{"formula": "intermetallic Co₃Sn₄", "sg": "R-3m", "case": "(0001) facet, thickness t = 8.8 Å", "xc": "PBEsol", "workfunction [eV]": 4.10}
{"formula": "ScSe", "sg": "P-6m2", "case": "(11-20) surface, 5.4 Å film", "xc": "rMS-RPBEl", "workfunction [eV]": 2.88}
{"formula": "yttrium manganese germanide YMn₆Ge₆", "sg": "P6/mmm", "case": "(10-11) facet, thickness t = 11.6 Å", "xc": "PBEsol", "density of states within about 0.2 eV of the Fermi energy [states/eV per atom]": 0.574, "degree of spin polarisation around EF [%]": 4.89, "maximum spin magnetic moment on a single atom [μB]": 2.974}
{"formula": "intermetallic Ir₈Cu", "sg": "I4/mmm", "case": "(100) facet, thickness t = 4.0 Å", "xc": "HSE06", "workfunction [eV]": 4.67}
{"formula": "Cd₂Hg₂Se₃Te", "sg": "P3m1", "case": "selenium-site arsenic (next to 1 Cd and 3 Hg), substitution level 1/12", "xc": "r2SCAN", "substitutional energy [eV]": 1.41}
{"formula": "intermetallic Fe₂Co₃", "case": "thin film exposing the (0001) face, ≈10-Å-thick layer, film plane {111} in the underlying cubic frame, outermost Fe exchanged for Mn", "xc": "PBEsol", "remark": "doubtful", "average nearest-neighbor distance ⟨dNN⟩ [Å]": 2.382, "vertical distance between the top and bottom atoms [Å]": 7.802, "nearest-neighbor distance between a substituted site and the rest of the film [Å]": 2.364}
{"formula": "beta-Li₃TaO₄", "case": "oxygen-site sulfur (site 4 of 4), substitution level 1/16", "xc": "HSE06", "calculated largest eigenvalue gap in the neighborhood of the Fermi level [eV]": 4.306, "calculated energy gap between occupied and unoccupied states [eV]": 4.306, "observed": "undoped Li3TaO4 (C2/c): smallest direct gap 4.85 eV (diffuse reflectance)"}
{"formula": "Zr₃CP", "sg": "Cmcm", "case": "(100) facet, thickness t = 3.4 Å", "xc": "r2SCAN", "average nearest-neighbor distance ⟨dNN⟩ [Å]": 2.244, "separation of the film's two opposite outermost atomic planes [Å]": 2.498, "shortest interatomic distance d_min [Å]": 2.091}
{"formula": "Au2Zn2In", "sg": "P4/mbm", "xc": "PET-OMat-S (machine-learned potential)", "lowest zone-center optical phonon frequency (negative if imaginary) [cm⁻¹]": -47.87}
{"formula": "potassium magnesium tin telluride K₂MgSnTe₄", "sg": "I-42m", "xc": "SevenNet-l3i5 (machine-learned potential)", "elastic stiffness constant C44 [GPa]": 4.70, "Hill-averaged Poisson ratio": 0.322, "isotropic aggregate VP [km s⁻¹]": 2.488, "polycrystalline transverse sound velocity [km s⁻¹]": 1.275, "θD from elastic constants [K]": 129.3}
{"formula": "Sr₃Bi₂S₄Te₂", "sg": "R-3m", "case": "strontium-site potassium (site 2 of 2), substitution level 1/9", "xc": "r2SCAN+D3(BJ)", "lattice parameter a [Å]": 4.250, "lattice parameter c [Å]": 61.69, "average distance from the dopant site to its 6 nearest neighbors [Å]": 3.139, "relative change in volume per atom [%]": -0.657}
{"formula": "tantalum niobium vanadium carbide TaNb₂VC₂", "sg": "P3m1", "case": "(11-20) facet, thickness t = 4.6 Å", "xc": "r2SCAN", "remark": "doubtful", "workfunction [eV]": 3.39}
{"formula": "Ga2BP3", "sg": "P3m1", "case": "neutral P vacancy (next to 1 B), 24-atom cell", "xc": "HSE06", "calculated largest eigenvalue gap in the neighborhood of the Fermi level [eV]": 0.508, "calculated energy gap between occupied and unoccupied states [eV]": 0.000}
{"formula": "potassium magnesium cadmium arsenide KMg₂Cd₂As₃", "sg": "R-3m", "case": "(11-20) facet, thickness t = 11.0 Å", "xc": "r2SCAN+D3(BJ)", "remark": "doubtful: it includes the strain energy of another functional's geometry", "specific surface energy [J/m²]": 0.65}
{"formula": "MgLa4Co", "sg": "F-43m", "case": "Ni substituting for Co, 1 in 4", "xc": "OFR2", "density of states within about 0.4 eV of the Fermi energy [states/eV per atom]": 1.171}
{"formula": "Mg14NbCu", "sg": "P-6m2", "case": "neutral Mg vacancy (next to 2 Cu and 10 Mg), 48-atom cell", "xc": "mTASK", "density of states within about 0.4 eV of the Fermi energy [states/eV per atom]": 0.348}